DFT results

AuCu intermetallic (Pmmn) by GGA-PBEsol => average volume per atom 14.3 A^3/atom [experiment: AuCu (P4/mmm): volume 14.39 Å³/atom (diffraction)]
cesium rubidium silver phosphide (Cs$_{3}$RbAg$_{2}$P$_{2}$) (Pm) by GGA-PBEsol => K$_{0}$ 20 GPa
barium calcium gallium oxide (BaCaGa$_{4}$O$_{8}$) (Imm2), 20 GPa by GGA-PBEsol => static dielectric constant ε$_{0}$ 9.6
TiTaCu intermetallic (P4/nmm) by rVV10 => average volume per atom 15.9 A^3/atom